According to r2SCAN, TaNiSi<sub>2</sub> (space group I4/mmm) (under 7.5 GPa pressure) has a near-Fermi-level density of states (DOS, window half-width ≈ 0.2 eV) of 0.660 states/eV per atom and an average Fermi velocity of 3.351 10⁵ m/s.
According to SevenNet-l3i5 (machine-learned potential), NbW (space group I4<sub>1</sub>/amd) (-3% biaxial strain in (110), no Poisson relaxation) has a strain energy per atom of 56.42 meV atom⁻¹ and an avg. in-plane stress (+ = tension) of -19.20 GPa.
At the PBE level, Cr<sub>3</sub>GaP (space group Pm-3m) shows a near-Fermi-level density of states (DOS, window half-width ≈ 0.2 eV) of 0.664 states/eV per atom, a near-E<sub>F</sub> spin polarization of 20.37 % and a maximum atom-resolved spin moment of 2.310 Bohr magnetons.
According to SevenNet-0 (machine-learned potential), TiFe<sub>3</sub>O<sub>6</sub> (space group R3) (+2% (0001) biaxial strain) has a strain energy per atom of 6.851 meV atom⁻¹ and an avg. in-plane stress (+ = tension) of 5.209 GPa.
At the PBEsol level, hcp Mg (space group P63/mmc) (-1.2% biaxial strain in the (11-20) plane) shows an atomic volume of 22.1 Å³ per atom. When unstrained Mg (P63/mmc) is measured, the volume is 23.24 Å³/atom (diffraction).
According to PBEsol, CoFeNi (space group P3m1) has an E<sub>form</sub> of 0.04 eV per atom.
At the r2SCAN level, LaRh2As2 (space group P4/nmm) (+1.5% biaxial strain in the (001) plane, other dimensions held) shows an average nearest-neighbor distance ⟨d<sub>NN</sub>⟩ of 2.657 angstrom, a minimum first-shell distance around As of 2.475 angstrom and a largest As–ligand distance in the first coordination shell of 2.574 angstrom.
According to SevenNet-0 (machine-learned potential), Y<sub>2</sub>Al<sub>5</sub>BN<sub>8</sub> (space group P3m1) has a lowest optical phonon frequency at Γ (imaginary shown as negative) of -142.9 cm⁻¹.
According to PBEsol, Sc<sub>5</sub>NiN<sub>6</sub> (space group P-3m1) has a maximum atom-resolved spin moment of 0.573 Bohr magnetons.
According to PBE, BaZrSi3O9 (space group P-6c2) (-4.5% biaxial strain in the (0001) plane) has an atomic volume of 13.9 Å³ per atom.
According to LAK, GeGa<sub>2</sub>Te<sub>4</sub> (space group R3m) (remark: doubtful) has a near-Fermi-level density of states (DOS, window half-width ≈ 0.2 eV) of 0.193 states/eV per atom.
According to MACE-MPA-0 (machine-learned potential), Cd<sub>2</sub>HfZrO<sub>6</sub> (space group R3) has an atomic volume of 13.7 Å³ per atom.
At the rev-vdW-DF2 level, MoPF (space group P-6m2) shows an atomic volume of 14.9 Å³ per atom.
At the PBE+D3(BJ) level, WMoS<sub>3</sub>Se (space group P3m1) (uniaxial strain ε = +3% along [1-100]) shows a hole effective mass (harmonic mean over directions) of 0.723 m0, a strain energy per atom of 10.16 meV atom⁻¹ and an axial stress under uniaxial loading (tensile positive) of 6.017 GPa.
According to CHGNet 0.3.0 (machine-learned potential), CoPtNi (space group Imm2) (+1.5% uniaxial strain along [100], other dimensions held) has a strain energy per atom of 2.294 meV atom⁻¹ and an axial stress under uniaxial loading (tensile positive) of 3.878 GPa.
At the optB88-vdW level, Zn<sub>3</sub>SSe<sub>2</sub> (space group I-4m2) shows a hole effective mass (harmonic mean over directions) of 0.273 m0.